Calculated properties

Ba<sub>3</sub>RhO<sub>6</sub> (space group C2/m, No. 12) | optB86b-vdW (remark: not the ground state) | density of states within about 0.2 eV of the Fermi level: 0.360 states/eV per atom | spin polarisation near the Fermi level: 37.54 % | largest spin moment on one atom: 1.416 μB
LaSc<sub>2</sub>InN<sub>4</sub> (space group P4/mmm, No. 123), at the lattice parameters of YSc<sub>2</sub>InN<sub>4</sub> | r2SCAN meta-GGA | density of states within about 0.2 eV of the Fermi level: 0.129 states/eV per atom
V2W (space group I4/mmm), on the lattice of Nb2W | WC | density of states within about 0.2 eV of the Fermi level: 1.524 states/eV per atom | mean Fermi velocity: 2.943 10⁵ m/s
Nb<sub>3</sub>In (space group Pm-3n, No. 223), +1% biaxial strain parallel to (110), zero out-of-plane strain | LDA (VWN) | density of states within about 0.2 eV of the Fermi level: 1.648 states/eV per atom
InGaBAlSb<sub>4</sub> (space group Pm, No. 6) | LAK | density of states within about 0.2 eV of the Fermi level: 0.025 states/eV per atom
La<sub>2</sub>Cu<sub>2</sub>SbP (space group P-6m2, No. 187), at the lattice parameters of La<sub>2</sub>Pt<sub>2</sub>SbP | r2SCAN meta-GGA | density of states within about 0.2 eV of the Fermi level: 0.886 states/eV per atom | Drude plasma energy (mean over directions): 3.150 eV | Drude plasma energy (in the basal plane): 3.535 eV | Drude plasma energy (along c): 2.183 eV | resistivity times mean free path, ρλ (mean over directions): 15.78 10⁻¹⁶ Ω m² | resistivity times mean free path, ρλ (in the basal plane): 13.36 10⁻¹⁶ Ω m²
CoPdNi2 (space group R3m) | r2SCAN meta-GGA | density of states within about 0.2 eV of the Fermi level: 1.028 states/eV per atom | mean Fermi velocity: 3.327 10⁵ m/s | spin polarisation near the Fermi level: -69.43 % | largest spin moment on one atom: 2.062 μB
rock-salt ZrN (space group Fm-3m, No. 225) | r2SCAN meta-GGA | density of states within about 0.2 eV of the Fermi level: 0.323 states/eV per atom | mean Fermi velocity: 10.47 10⁵ m/s | Drude plasma energy (mean over directions): 8.907 eV | resistivity times mean free path, ρλ (mean over directions): 6.690 10⁻¹⁶ Ω m² [measured: ZrN (Fm-3m): plasma energy 8.08 eV (film, Drude-Lorentz fit to a published dielectric function)]
Ga<sub>2</sub>AlN<sub>2</sub>Sb (space group P3m1, No. 156) | vdW-DF-cx | density of states within about 0.2 eV of the Fermi level: 0.205 states/eV per atom
C49 TiSi<sub>2</sub> (space group Cmcm, No. 63), (100) plane strained biaxially by +1% | HSE06 hybrid DFT | density of states within about 0.2 eV of the Fermi level: 0.193 states/eV per atom | energy relative to the unstrained cell: 2.553 meV/atom | mean in-plane stress, positive in tension: 2.881 GPa
Pd<sub>5</sub>GaP (space group P4/mmm, No. 123) | rMS-RPBEl | density of states within about 0.2 eV of the Fermi level: 0.112 states/eV per atom
Zr<sub>2</sub>PdN (space group P6<sub>3</sub>/mmc, No. 194) | r2SCAN meta-GGA | density of states within about 0.2 eV of the Fermi level: 0.791 states/eV per atom
SrLaAg2Sn2 (space group P-3m1) | r2SCAN+SOC | density of states within about 0.2 eV of the Fermi level: 0.539 states/eV per atom
VRu2Zn (space group P4/mmm), -0.5% uniaxial strain along [110] | HSE06 hybrid DFT | density of states within about 0.2 eV of the Fermi level: 0.469 states/eV per atom | mean Fermi velocity: 4.722 10⁵ m/s | energy relative to the unstrained cell: 0.310 meV/atom | uniaxial stress, positive in tension: -1.591 GPa
VTiCN (space group P2/m, No. 10) | HSE06 hybrid DFT | density of states within about 0.2 eV of the Fermi level: 0.308 states/eV per atom
Zr4V2C3 (space group P31m) | HSE06 hybrid DFT | density of states within about 0.2 eV of the Fermi level: 0.756 states/eV per atom
InGaB<sub>2</sub>N<sub>3</sub>Sb (space group Cm, No. 8) | optB88-vdW | density of states within about 0.2 eV of the Fermi level: 0.177 states/eV per atom
CaCoMnGe<sub>2</sub> (space group I-4m2, No. 119) | mBEEF | density of states within about 0.2 eV of the Fermi level: 0.691 states/eV per atom | spin polarisation near the Fermi level: -24.18 %
TiHfZn<sub>4</sub> (space group F-43m, No. 216), at the lattice parameters of TiNbZn<sub>4</sub> | HSE06 hybrid DFT | density of states within about 0.2 eV of the Fermi level: 0.266 states/eV per atom | spin polarisation near the Fermi level: 0.00 % | largest spin moment on one atom: 1.591 μB
rock-salt TiN, +2.4% [001]/[110] shear strain | DFT (PBEsol) | density of states within about 0.2 eV of the Fermi level: 0.400 states/eV per atom | mean Fermi velocity: 7.296 10⁵ m/s | Drude plasma energy (mean over directions): 7.916 eV | resistivity times mean free path, ρλ (mean over directions): 5.923 10⁻¹⁶ Ω m² | energy relative to the unstrained cell: 2.985 meV/atom | shear stress: 4.158 GPa [measured: unstrained TiN (Fm-3m): plasma energy 7 eV]
CoTeI (space group Pmmn, No. 59), [100] axis strained uniaxially by +1.6% | DFT-LDA | density of states within about 0.2 eV of the Fermi level: 0.491 states/eV per atom | energy relative to the unstrained cell: 2.427 meV/atom | uniaxial stress, positive in tension: 1.941 GPa
SrLaAuIn (space group F-43m) | DFT (PBEsol) | density of states within about 0.2 eV of the Fermi level: 0.728 states/eV per atom | mean Fermi velocity: 4.361 10⁵ m/s | shear modulus (Hill average): 17.41 GPa | Young's modulus (Hill average): 46.88 GPa | elastic constant C11: 64.86 GPa | elastic constant C12: 44.01 GPa
Heusler Co2MnGa (space group Fm-3m) | TPSS | density of states within about 0.2 eV of the Fermi level: 0.568 states/eV per atom | mean Fermi velocity: 1.978 10⁵ m/s | spin polarisation near the Fermi level: 68.30 % | largest spin moment on one atom: 2.676 μB [measured: ordered moment 3 μB (L21, for Mn)]
Pd<sub>2</sub>Ga<sub>2</sub>Ge (space group P-3m1, No. 164) | vdW-DF3-opt2 | density of states within about 0.2 eV of the Fermi level: 0.327 states/eV per atom
TiMo<sub>4</sub>Al<sub>3</sub> (space group I4/mmm, No. 139) | DFT (PBEsol) | density of states within about 0.2 eV of the Fermi level: 0.625 states/eV per atom
ScTiP<sub>2</sub> (space group I4<sub>1</sub>/amd, No. 141) | r2SCAN meta-GGA | density of states within about 0.2 eV of the Fermi level: 0.442 states/eV per atom
Ge<sub>7</sub>Sn (space group Cm, No. 8) | r2SCAN meta-GGA | density of states within about 0.2 eV of the Fermi level: 0.011 states/eV per atom
Ni<sub>3</sub>AuSn<sub>2</sub> (space group P6/mmm, No. 191), at the lattice parameters of Ni<sub>3</sub>InSn<sub>2</sub> | DFT (PBEsol) | density of states within about 0.2 eV of the Fermi level: 0.605 states/eV per atom | largest spin moment on one atom: 0.000 μB | Drude plasma energy (mean over directions): 4.531 eV | Drude plasma energy (in the basal plane): 3.517 eV | Drude plasma energy (along c): 6.070 eV | resistivity times mean free path, ρλ (mean over directions): 14.75 10⁻¹⁶ Ω m²
MgRhPdZn (space group F-43m, No. 216) | DFT (PBEsol) | density of states within about 0.2 eV of the Fermi level: 0.305 states/eV per atom | mean Fermi velocity: 6.642 10⁵ m/s | shear modulus (Hill average): 68.61 GPa | Young's modulus (Hill average): 178.7 GPa | elastic constant C11: 210.6 GPa | elastic constant C12: 120.5 GPa
Co<sub>2</sub>Si (space group Fm-3m, No. 225) | DFT (PBEsol) | density of states within about 0.2 eV of the Fermi level: 1.442 states/eV per atom | mean Fermi velocity: 2.985 10⁵ m/s | spin polarisation near the Fermi level: -36.31 % | largest spin moment on one atom: 0.264 μB
WMoIrPt (space group Pmmm, No. 47) | r2SCAN+SOC | density of states within about 0.2 eV of the Fermi level: 0.544 states/eV per atom | mean Fermi velocity: 5.013 10⁵ m/s
ScAg<sub>2</sub>Al<sub>3</sub> (space group P6/mmm, No. 191) | DFT (PBEsol) | density of states within about 0.2 eV of the Fermi level: 0.287 states/eV per atom | shear modulus (Hill average): 59.93 GPa | Young's modulus (Hill average): 150.0 GPa | elastic constant C11: 173.7 GPa | elastic constant C12: 52.87 GPa | elastic constant C13: 62.04 GPa